Computed values

Pb2Cd3HgSe2Te4 (Cm) / PET-MAD-S 1.6 (machine-learned potential) / bulk modulus K: 31 GPa
ordered Cd0.25Zn0.75Se (P-43m) / DFT (PBE) / Δn (n_e − n_o): 0.000
Li2La2Si2Ge (Cmc21) / DFT-LDA (remark: doubtful: it includes the strain energy of another functional's geometry) / formation energy: -0.7 eV/atom
CaZrBi2 (R-3m) / PET-OMAD-S (machine-learned potential) / bulk modulus K: 54 GPa
Zr2CS MAX phase (P63/mmc), neutral missing carbon atom (VC), 32-atom cell / DFT (PBEsol) / mean density of states in a window of roughly ±0.4 eV centred on E_F: 0.333 states/eV per atom
TiNbO4 (Cmmm), (100) surface, 9.9 Å film / DFT (PBEsol) / specific surface energy: 1.0 J/m²
4H-SiC (P63mc), (10-10) surface, 10.7 Å film, hydrogen-capped / DFT (PBE) / conduction band minimum below the vacuum level: 2.3 eV
CaPbMo2O8 (I-4), chlorine replacing oxygen (ClO) (site 1 of 2), 12.5% Cl / DFT (r2SCAN) / net spin magnetization integrated over the cell: 1 Bohr magnetons
ordered Ge0.5Sn0.5O2 (P21/c) / DFT (PBE) / lattice parameter a: 5.539 Å / lattice parameter b: 4.692 Å / unit cell dimension c: 5.553 Å / density ρ: 6.362 g/cm^3 / nearest-neighbor distance averaged over all atoms: 1.935 Å / lattice parameter β (conventional cell): 112.5 deg
Nb4CN (P21/m), hafnium replacing niobium (HfNb) (next to 3 C), 12.5% Hf / rVV10 / mean density of states in a window of roughly ±0.4 eV centred on E_F: 0.442 states/eV per atom
cubic SrTiO3 (Pm-3m), Rb substituting for Sr, 1 in 8 / PET-OMat-S (machine-learned potential) / substitution energy: 4.3 eV
AlGaO3 (R3c), neutral Ga vacancy, 40-atom cell, from the pure elements / PBE+D3(BJ) (remark: doubtful: it includes the strain energy of another functional's geometry) / E_form: 8.9 eV
GeBi2Se2Te2 (R-3m) / PET-OMat-S (machine-learned potential) / G_Hill: 15.93 GPa / Young's modulus E in the Hill approximation: 43.12 GPa / C11: 73.08 GPa / C12: 36.99 GPa / C13: 39.39 GPa / C33: 63.44 GPa
Ti3MoAl8 (Amm2), neutral titanium antisite on the aluminum site (TiAl) (next to 8 Al, 2 Mo and 2 Ti), 36-atom cell / optB88-vdW / mean density of states in a window of roughly ±0.4 eV centred on E_F: 0.563 states/eV per atom
Rb2ZnNiCl6 (P-3), cesium replacing rubidium (CsRb), 1 in 6 / DFT (r2SCAN) / lattice parameter a: 7.049 Å / unit cell dimension c: 5.958 Å / mean dopant-site bond length (CN = 12): 3.625 Å / relative change in volume per atom: 1.247 %
ordered Sn0.25Si0.75 (R3m), antimony replacing silicon (SbSi) (next to 3 Si and 1 Sn), 1 in 21 / DFT (PBEsol) / substitution energy: 0.4 eV
ordered Ta0.5Nb0.5S2 (P63/mmc), neutral missing sulfur atom (VS) (next to 3 Nb), 36-atom cell, from the pure elements / PBE+D3(BJ) / E_form: 2.4 eV
NaTh3 (Pm-3m), (111) surface, 11.4 Å film / DFT (PBEsol) / calculated energy gap: 0.0 eV
TaWO4 (Cmmm), (010) surface, 10.6 Å film / DFT (PBEsol) / work function Φ: 4.6 eV
1T-CoTe2, nanosheet, 1 layer / DFT (r2SCAN) / mean density of states in a window of roughly ±0.2 eV centred on E_F: 0.511 states/eV per atom
fcc Ni, (001) surface, 7.0 Å film / vdW-DF-cx / mean density of states in a window of roughly ±0.2 eV centred on E_F: 1.883 states/eV per atom / spin polarization P close to the Fermi level: -82.03 % / largest single-site spin moment (m_max): 0.711 Bohr magnetons
B20 CoSi (P213) / CHGNet 0.3.0 (machine-learned potential) / mean atomic volume: 11 Å^3/atom
rutile RhO2, (001) surface, 4.7 Å film / DFT (PBE) / mean density of states in a window of roughly ±0.2 eV centred on E_F: 1.076 states/eV per atom
Cu, thin (110)-oriented layer, about 9 Å thick / optB88-vdW / work function Φ: 4.7 eV
In3Sb3SeS2Te6, nanosheet / r²SCAN+D4 (remark: doubtful) / ionisation energy: 5.8 eV
AgTlTe (Pnma) / SevenNet-0 (machine-learned potential) / formation energy: -0.2 eV/atom; vs measured: formation enthalpy = -64 kJ/mol (at 298 K, by electromotive force measurements)
HfGeTi2O8 (P3), nitrogen replacing oxygen (NO) (next to 1 Hf and 1 Ti), 4.17% N / LAK / net spin magnetization integrated over the cell: 1 Bohr magnetons / largest single-site spin moment (m_max): 0.603 Bohr magnetons
GaAlAsP (Pm) / MACE-MPA-0+D3(BJ) (machine-learned potential) / mean atomic volume: 21 Å^3/atom
Cu4OS (P-43m), (110) surface, 9.6 Å film / hybrid DFT (HSE06) (remark: doubtful: the step to a band edge, which was taken from another method's bands, may not hold here) / calculated energy gap: 0.9 eV
O3-NaRhO2 (R-3m), neutral rhodium antisite on the sodium site (RhNa), under -3% of biaxial strain in the (0001) plane, 28-atom cell / DFT (r2SCAN) / net spin magnetization integrated over the cell: 2 Bohr magnetons / largest single-site spin moment (m_max): 1.589 Bohr magnetons
AlCu (R-3m), (10-10) surface, 6.4 Å film / DFT (PBEsol) / work function Φ: 4.4 eV
ordered WGe0.5Si1.5 (Amm2) / PET-OMat-S (machine-learned potential) / lowest q = 0 optical phonon frequency ν_opt (minus sign if imaginary): 137.1 cm-1